crystal, space group, case, method, result, measured
Pb4GeS2Se3, R-3m, -, PBE0, theoretical minimum vertical band gap 1.243 eV, -
PbMg₂ZnSe₄, "Pm, monoclinic", on the lattice of PbCd2ZnSe4, HSE06, theoretical minimum vertical band gap 2.532 eV, -
Mg₂HgZnS₄, "I-42m, tetragonal", +1.5% shear strain between [100] and [001], r²SCANh, theoretical minimum vertical band gap 2.776 eV, -
geikielite (magnesium titanate), -, -, HSE06, theoretical minimum vertical band gap 5.366 eV, band gap 3.7 eV (298 K)
Sc6InBAl4N12, Cm, -, GW (G0W0 from r²SCAN), theoretical minimum vertical band gap 3.102 eV, -
zinc oxide, "P3m1, trigonal", +3.6% biaxial strain in the (0001) plane, HSE06, theoretical minimum vertical band gap 2.395 eV; median photon energy hν for optical transitions 9.701 eV, "unstrained ZnO (wurtzite, P63mc): band gap 3.2 eV"
Sr₄BaS₅, "I4/m, tetragonal", -, r2SCAN, theoretical minimum vertical band gap 2.928 eV, -
Sr₂Mg₂SiGe, "Pmc2₁, orthorhombic", -, r²SCAN+D3(BJ), theoretical minimum vertical band gap 0.297 eV, -
CH₆F₆N₃Bi, "R-3m, rhombohedral", -, HSE06+D3, theoretical minimum vertical band gap 2.442 eV, -
C16H8N2, P-1, at 2 GPa, rVV10, theoretical minimum vertical band gap 1.259 eV, -
CsHgScCl₆, "P312, trigonal", -, GW (G0W0 from HSE06), theoretical minimum vertical band gap 5.578 eV, -
AuAl₃In₂Se₈, "P-4, tetragonal", on the lattice of AgAl3In2Se8, GW (G0W0 from HSE06), theoretical minimum vertical band gap 1.961 eV; median photon energy hν for optical transitions 6.431 eV, -
SiCl3, R-3, -1.6% biaxial strain in the (0001) plane, HSE06+D3, theoretical minimum vertical band gap 6.576 eV; directional harmonic mean hole mass ⟨1/m_h*⟩⁻¹ 2.572 m₀; strain energy per atom 0.912 meV per atom; mean biaxial stress (tension positive) -0.230 GPa, -
GeClF₃, "Cmc2₁, orthorhombic", at 3 GPa, HSE06+D3, theoretical minimum vertical band gap 6.243 eV, -
Ga₈P₄As₃Sb, "P3m1, trigonal", +2% uniaxial strain along [11-20], HSE06, theoretical minimum vertical band gap 0.188 eV, -
K₄Ag₃AuZr₂S₈, "C2, monoclinic", -0.8% uniaxial strain along [001], PBE0-1/3, theoretical minimum vertical band gap 3.908 eV, -
AlScGe₂O₇, "C2, monoclinic", -, PBEsol, theoretical minimum vertical band gap 4.040 eV, -
HfSn₄Se₁₀, "P-3m1, trigonal", -1.5% biaxial strain in the (0001) plane, HSE06@PBE, theoretical minimum vertical band gap 1.583 eV, -
Sc₄C₃, "I-43d, cubic", "-2.4% biaxial strain in the (110) plane, other dimensions held", r²SCANh, theoretical minimum vertical band gap 0.871 eV, -
C6H8O2, C2/c, -, PBEsol+D3, theoretical minimum vertical band gap 2.692 eV, -
α-germanium monosulfide, -, +1.8% shear strain between [100] and [010], LDA, theoretical minimum vertical band gap 0.979 eV, "unstrained GeS (Pnma): smallest direct gap 1.7 eV (single crystal, 20 K, photoreflectance)"
NaScS2, R-3m, "+3% uniaxial strain along [11-20], other dimensions held", DD-r²SCANH, theoretical minimum vertical band gap 3.902 eV, -
In₂AlSb₃, "Imm2, orthorhombic", -, HSE06@PBE, theoretical minimum vertical band gap 0.778 eV, -
KAgPtF₆, "P312, trigonal", -, B3LYP, theoretical minimum vertical band gap 4.438 eV; median photon energy hν for optical transitions 10.77 eV, -
CsPo, "Pbam, orthorhombic", "+3% biaxial strain in the (001) plane, other dimensions held", TASK, theoretical minimum vertical band gap 1.574 eV, -
Mg₄SeSTe₂, "Aem2, orthorhombic", -, WC, theoretical minimum vertical band gap 2.167 eV, -
TlOBr, "Pmmn, orthorhombic", -, evGW@r²SCAN, theoretical minimum vertical band gap 2.055 eV, -
Sb₄SeO₇, "P-1, triclinic", -, r²SCAN+D3(BJ), theoretical minimum vertical band gap 0.551 eV, -
CaGa₂SiO₆, "Cc, monoclinic", -, SCAN, theoretical minimum vertical band gap 4.050 eV, -
MgCdAgInS₄, "Cm, monoclinic", -, MS0, theoretical minimum vertical band gap 0.854 eV, -
Ge₂SnSi₃C₆, "P1, triclinic", -, r²SCAN+rVV10+SOC, theoretical minimum vertical band gap 1.507 eV, -
RbLiZrF₆, "P312, trigonal", -, HSE06, theoretical minimum vertical band gap 9.419 eV, -